Q: What does PET-OMat-S+D3(BJ) (machine-learned potential) give for tetragonal AlYN2 (space group I41/amd, No. 141)?
A: The volume per atom is 11.7 Å3/atom.

Q: What does DFT-r2SCAN give for a 2D sheet of WNbTe4 (ε_biax = +1% in plane)?
A: The lowest zone-centre optic mode frequency (negative when imaginary) is 71.44 cm-1.

Task: estimate the PBE+D3(BJ) result for monoclinic ScSbSeTe2 (space group Cm, No. 8).
Answer: formation energy from the elements -0.74 eV per atom

Q: What does DFT-PBEsol give for zinc-blende Si0.5Ge0.5 (space group F-43m, No. 216) (-1.5% biaxial strain parallel to (001))?
A: The volume per atom is 21.1 Å3/atom.

Q: What does DFT-r2SCAN give for Sr3Ti2RuO9 (space group P4/mmm)?
A: The net spin moment is 0.13 μ_B/atom.

Q: What does DFT-PBEsol give for rhombohedral FeGaO3 (space group R-3, No. 148)?
A: The net spin moment is 0.00 μ_B/atom.
In experiments on FeGaO3 (orthorhombic Pc2_1n, Pna21), the saturation moment per atom is 0.09 μB (ceramic, 5 K, vibrating sample magnetometry).

Task: estimate the DFT-PBEsol result for tetragonal ordered SrHf0.5Ti0.5O3 (space group I4/m, No. 87) (-1.5% biaxial strain parallel to (001)).
Answer: energy difference ΔE with respect to the unstrained lattice 6.047 meV/atom and avg. in-plane stress (+ = tension) -4.940 GPa

Task: estimate the DFT-PBEsol result for rhombohedral ordered Ga0.5Al0.5P0.5Sb0.5 (space group R3m, No. 160) (using the GaAlAsSb cell parameters).
Answer: density of electronic states g(E) within roughly 0.2 eV on either side of the Fermi level 0.047 states/eV per atom

Q: What does MACE-MPA-0 (machine-learned potential) give for orthorhombic MnPC (space group Pmm2, No. 25)?
A: The volume per atom is 10.0 Å3/atom.

Task: estimate the DFT-PBE result for Li2CuAlN2 (space group Pmn21).
Answer: density of electronic states g(E) within roughly 0.4 eV on either side of the Fermi level 0.035 states/eV per atom

Q: What does DFT (LDA) give for monoclinic InCu2ScO4 (space group C2/m, No. 12)?
A: The effective mass of electrons is 0.49 m0.

Task: estimate the DFT-PBE result for GeSi4 (space group R3m).
Answer: directional harmonic mean hole mass ⟨1/mh*⟩⁻¹ 0.193 m0